Calculated properties

Compound & Symmetry & System & experiment & Functional & Remark & Result \\
\hline
TiNbWRu & Pmmm & - & - & MACE-MPA-0 (machine-learned potential) & - & G$_{VRH}$ 100.7 GPa; E$_{Hill}$ 263.5 GPa; Hill-averaged Poisson ratio 0.308; v$_{L}$ (polycrystal) 5.721 km s⁻¹; polycrystalline shear wave velocity 3.011 km s⁻¹; elastic-constant Debye temperature T$_{D}$ 398.5 K \\
Y2CuZnAs2O2 & P-4m2 & +2.4% biaxial strain in the (110) plane, other dimensions held & - & DFT-HSE06 & - & electronic DOS in a window of about ±0.2 eV centered on the Fermi energy 0.150 states/eV per atom; energy difference ΔE with respect to the unstrained lattice 10.95 meV atom⁻¹; avg. in-plane stress (+ = tension) 4.022 GPa \\
tetragonal TaHfSi$_{2}$P$_{2}$ & P4mm & - & - & LDA (VWN) & - & electronic DOS in a window of about ±0.2 eV centered on the Fermi energy 0.207 states/eV per atom \\
trigonal LaYCu$_{2}$Ga$_{2}$ & P-3m1 & - & - & PET-MAD-S 1.6 (machine-learned potential) & without LO-TO splitting & top zone-centre optical mode 183 cm-1 \\
Na4RaP2 & R-3m & -3% uniaxial strain along [1-100], other dimensions held & - & DFT-HSE06 & - & calculated band-gap energy 1.38 eV \\
orthorhombic Ta$_{2}$TiAl$_{9}$ & Fmmm & - & - & DFT-PBEsol & - & electronic DOS in a window of about ±0.4 eV centered on the Fermi energy 0.270 states/eV per atom; G$_{VRH}$ 104.5 GPa; E$_{Hill}$ 247.3 GPa; Hill-averaged Poisson ratio 0.183; v$_{L}$ (polycrystal) 6.818 km s⁻¹; polycrystalline shear wave velocity 4.247 km s⁻¹ \\
tetragonal KCu$_{2}$SbSe$_{4}$ & I-42m & - & - & HISS & doubtful: it relaxed to a cell whose proportions differ from the given one's by over 8% & calculated E$_{g}$^dir 2.167 eV \\
trigonal TiNbNi$_{2}$Zn$_{2}$ & P-3m1 & +2% uniaxial strain along [1-100] & - & DFT-HSE06 & - & electronic DOS in a window of about ±0.2 eV centered on the Fermi energy 0.361 states/eV per atom; energy difference ΔE with respect to the unstrained lattice 3.473 meV atom⁻¹; uniaxial stress (tension positive) 4.081 GPa \\
trigonal Mo$_{2}$STe$_{3}$ & P-3m1 & -1% biaxial strain in the (0001) plane & - & r2SCAN+rVV10 & - & energy difference ΔE with respect to the unstrained lattice 2.690 meV atom⁻¹; avg. in-plane stress (+ = tension) -1.857 GPa \\
triclinic CdAl$_{2}$SeTe$_{3}$ & P1 & +1.5% uniaxial strain along [010] & - & DFT-r2SCAN & - & energy difference ΔE with respect to the unstrained lattice 0.675 meV atom⁻¹; uniaxial stress (tension positive) 0.464 GPa \\
tetragonal BeCd$_{4}$S$_{5}$ & I-4 & at 2 GPa & - & r2SCAN+D4 & - & average volume per atom 21.8 Å³/atom \\
trigonal Zn$_{6}$SSe$_{2}$Te$_{3}$ & P3m1 & - & - & PET-OMAD-S (machine-learned potential) & - & average volume per atom 24.6 Å³/atom \\
trigonal Zn$_{4}$SeTe$_{3}$ & P3m1 & - & - & mTASK & - & harmonic mean of the directional hole effective masses 0.326 m0 \\
monoclinic K$_{4}$Li$_{4}$TeSe$_{3}$ & Pm & - & - & optPBE-vdW & - & harmonic mean of the directional hole effective masses 0.738 m0; formation energy referenced to the Pnma phases of KLiTe and KLiSe 8.847 meV atom⁻¹ \\
cubic Co$_{3}$NiAl$_{8}$ & Pm-3m & - & - & DFT-r2SCAN & - & E$_{f}$ -0.26 eV/atom \\
YNbO4 & Cmc21 & - & - & MACE-MPA-0 (machine-learned potential) & - & bulk modulus 101 GPa \\
tetragonal Au$_{5}$GeSb & P4/mmm & - & - & DFT-PBEsol & - & bulk modulus 123 GPa \\
SrMgIn2 & Fm-3m & - & - & DFT-PBEsol & without LO-TO splitting & top zone-centre optical mode 150 cm-1 \\
monoclinic Rb$_{2}$ZrCl$_{2}$Br$_{4}$ & C2/m & +2% uniaxial strain along [010], other dimensions held & - & DD-RSH-CAM & - & calculated band-gap energy 5.77 eV \\
trigonal Cd$_{2}$SeS & P3m1 & 1 + 1 superlattice & - & Stillinger-Weber (force field) & - & average volume per atom 26.2 Å³/atom \\
tetragonal BaAg$_{2}$F$_{8}$ & I422 & - & - & MS0 & - & average volume per atom 17.9 Å³/atom \\
BaLa2HfO6 & R3 & on the lattice of SrLa2HfO6 & - & HSE06+BSE & doubtful & ground-state direct-exciton binding energy 0.676 eV; optical gap (lowest bright exciton) 5.312 eV; refractive index at 589 nm including excitonic effects 2.136 \\
monoclinic Ag$_{2}$HgGeTeS$_{3}$ & Cm & - & - & MACE-MPA-0 (machine-learned potential) & - & bulk modulus 38 GPa \\
monoclinic MgAu$_{2}$SnSSe$_{3}$ & Cm & - & - & DFT-HSE06 & - & effective mass of electrons 0.14 m0 \\
tetragonal Ti$_{2}$VSi$_{2}$ & P4/mbm & +0.5% uniaxial strain along [110] & - & HISS & - & calculated band-gap energy 0.00 eV \\
rhombohedral YNiGe$_{2}$ & R-3m & - & - & DFT-PBEsol & - & average volume per atom 17.2 Å³/atom \\
rhombohedral Sc$_{2}$ZnSnO$_{6}$ & R3 & - & - & RPA@r2SCAN & - & E$_{f}$ -2.81 eV/atom \\
Mn2SnNi9 & P-3m1 & - & - & DFT-HSE06 & - & calculated band-gap energy 0.00 eV \\
rhombohedral SrNiF$_{6}$ & R-3m & at 8 GPa & SrNiF6 (R-3m) at ambient pressure: volume = 12.02 Å³/atom (diffraction) & DFT-HSE06 & - & average volume per atom 11.2 Å³/atom \\
monoclinic Ta$_{5}$Pt & C2/m & +1.5% biaxial strain in the (100) plane & - & DFT-r2SCAN & - & average volume per atom 17.7 Å³/atom \\
rhombohedral Ti$_{2}$GaC & R3m & - & - & PET-MAD-S 1.6 (machine-learned potential) & - & bulk modulus 136 GPa \\
Pb3SnSe4 & R-3m & -2% biaxial strain in the (0001) plane & - & DFT-HSE06 & doubtful: the gap is so narrow that the bands may be crossed or inverted & calculated E$_{g}$^dir 0.356 eV \\